r2SCAN+rVV10 run on Ga₂SeS₂ [R3m] finished: formation enthalpy = -0.7 eV atom⁻¹
r²SCAN run on YCo₆ [I4/mmm] finished: V/N = 13 Å³/atom
r²SCAN run on TmOBr [P4/nmm] (remark: 4f moments left out) finished: net spin moment = 0.0 μB/atom
PBEsol run on CaIr₄Zn₂Ge₂ [I4/mmm], compare: mixture finished: PBEsol band gap = 0.00 eV
r2SCAN+rVV10 run on RbCuBrCl₂ [I4/mcm] finished: mass per unit volume = 3.95 g/cm³, energy above the convex hull of competing phases = 5 meV per atom, E_coh per atom = 3.13 eV atom⁻¹, DOS at the Fermi level = 0.15 per eV per atom
PBE run on GdBN₂ [R3̄m] finished: largest local moment = 6.82 μB, magnetization = 0.00 T, energy by which FM order is favored over the best competing order = -6 meV per magnetic atom
r²SCAN run on Li₂SnO₃ [C2/m] finished: K_0 = 99 GPa
r²SCAN run on KAu(CN)₂ [R3̄] finished: mass per unit volume = 3.58 g/cm³, energy above the convex hull of competing phases = 114 meV per atom, E_coh per atom = 4.98 eV atom⁻¹; vs lab value: density 3.45 g/cm³ (298 K)
HSE06 run on KClO₃ phase I finished: V/N = 18 Å³/atom; vs lab value: volume 17.05 Å³/atom (diffraction)
LDA run on NaC₆ [P6₃/mmc], compare: mixture finished: theoretical LDA band gap = 0.00 eV
PBE run on Dy₃Co₁₁B₄ [P6/mmm] finished: mass per unit volume = 9.20 g/cm³, energy above the convex hull of competing phases = 3 meV per atom, DOS at the Fermi level = 1.04 per eV per atom
r2SCAN linear response, Monte Carlo run on Ca₃Fe₂O₅Br₂ [Cmmm] finished: linear-response Néel temperature T_N = 634 K
HSE06 run on Zn₃Hf₄O₉F₄ [R3] finished: theoretical band-gap energy = 5.4 eV
r²SCAN run on Zr₂Ni₂Sn [P4/mbm], no spin finished: V/N = 17 Å³/atom; vs lab value: Zr2Ni2Sn (P4/mbm): volume 17.05 Å³/atom (diffraction)
PBE run on CaWN₂ [P6₃/mmc] finished: formation enthalpy = -0.9 eV atom⁻¹
HSE06 run on Fe(OH)₂F [Cc] finished: theoretical band-gap energy = 4.2 eV